Crystal & Space group & Case & measured & Functional & Result \\
\hline
silver tellurite & P2₁/c & - & volume = 15.13 Å³/atom (diffraction) & DFT-HSE06 & cell volume per atom 16 Å^3/atom \\
Mn4Fe2GaGe & Amm2 & - & - & DFT-r2SCAN & net spin moment 2.2 μB/atom \\
ScFeRu₂ & Fm-3m & - & - & DFT-r2SCAN & ΔHf -0.2 eV atom⁻¹ \\
Sr₃YAs₃ & R3c & ISPIN = 1 & - & DFT-r2SCAN & cell volume per atom 29 Å^3/atom \\
Mn₄Ir₃Al₄(001) & P4/mmm & - & - & DFT-r2SCAN & vacuum work function 4.0 eV \\
V₈WGe(132) & I4₁/a & - & - & DFT-r2SCAN & vacuum work function 4.7 eV \\
Co5Si3 & I4/mcm & (001) surface & - & DFT-r2SCAN & vacuum work function 4.6 eV \\
BaRh₂Ge₂As₄ & P-1 & - & - & DFT-r2SCAN & crystal density 6.77 g cm⁻³; decomposition energy (negative if stable) 299 meV/atom; cohesion energy 3.93 eV atom⁻¹; electronic DOS g(EF) 0.24 per eV per atom \\
CaSn₂O₄(011) & Imma & - & - & DFT-r2SCAN & VBM depth below vacuum 3.7 eV \\
titanium tetrafluoride & P-42₁m & - & - & r2SCAN+rVV10 & cell volume per atom 12 Å^3/atom \\
W₇Ge & P4/mmm & - & - & DFT-r2SCAN & cell volume per atom 16 Å^3/atom \\
Mn₃FeIr₂(116) & Imma & - & - & DFT-r2SCAN & vacuum work function 4.8 eV \\
LaY₂GaO₆ & Ibca & - & - & DFT-r2SCAN & ΔHf -3.3 eV atom⁻¹ \\
KCoO2 & I-42d & (100) surface & - & DFT-r2SCAN & surface energy γ 0.7 J/m² \\
Cr₂Zn(01-11) & P-3m1 & - & - & DFT-r2SCAN & vacuum work function 4.4 eV \\
LaCoSi₂ & Cmcm & - & - & DFT-r2SCAN & crystal density 5.87 g cm⁻³; decomposition energy (negative if stable) 26 meV/atom; cohesion energy 5.18 eV atom⁻¹; electronic DOS g(EF) 0.48 per eV per atom \\
MgTi2Au & Pmmm & - & - & DFT-r2SCAN & cell volume per atom 17 Å^3/atom \\
LiMg₂CoFeS₅ & P3m1 & - & - & DFT-r2SCAN & ΔHf -1.0 eV atom⁻¹ \\
chromium(II) sulfide & P6₃/mmc & - & CrS (C2/c): ordered moment = 3.4 μB (for Cr, 77 K) & DFT-r2SCAN & largest atomic magnetic moment 3.40 μB; μ_0M_s 0.00 T; unsigned degree of spin polarisation at EF 0.00 %; energetic preference for ferromagnetism over the lowest-lying alternative ordering -97 meV per magnetic atom \\
lithium metaborate(100) & P4₁2₁2 & - & - & DFT-r2SCAN & surface energy γ 0.7 J/m² \\
VMn₄B₃(112) & I4/mcm & - & - & DFT-r2SCAN & surface energy γ 2.5 J/m² \\
CaMn₄C₃ & P4/mmm & - & - & DFT-r2SCAN & cell volume per atom 11 Å^3/atom \\
Fe2HfSi & Fm-3m & - & - & DFT-r2SCAN & modulus of elasticity in shear 137 GPa; Young's modulus 343 GPa \\
InAlNbSe₅ & P-1 & - & - & r2SCAN+rVV10 & cell volume per atom 24 Å^3/atom \\
Co₆PtAl & R-3m & - & - & DFT-r2SCAN & ΔHf -0.1 eV atom⁻¹ \\
BiSc₂O₅ & Amm2 & ISPIN = 1 & - & r2SCAN+rVV10 & ΔHf -2.8 eV atom⁻¹ \\
Sc₃ZrN & P6₃/mmc & - & - & DFT-r2SCAN & cell volume per atom 19 Å^3/atom \\
CaVO₃ & P2₁ & - & CaVO3 (perovskite type, Pnma): density = 4.291 g/cm³ (X-ray cell volume) & DFT-r2SCAN & crystal density 3.05 g cm⁻³; cohesion energy 6.04 eV atom⁻¹ \\
K3NbTe4 & I-43m & - & - & r2SCAN+rVV10 & crystal density 3.96 g cm⁻³; cohesion energy 3.38 eV atom⁻¹ \\
Fe2Be15Al2 & R-3m & - & - & DFT-r2SCAN & modulus of elasticity in shear 136 GPa; Young's modulus 311 GPa \\
CaMn8Fe15O32 & P-1 & - & - & r2SCAN+U & cell volume per atom 11 Å^3/atom \\
Sc₂Ti₃N₆ & C2/m & - & - & DFT-r2SCAN & bulk modulus K 211 GPa \\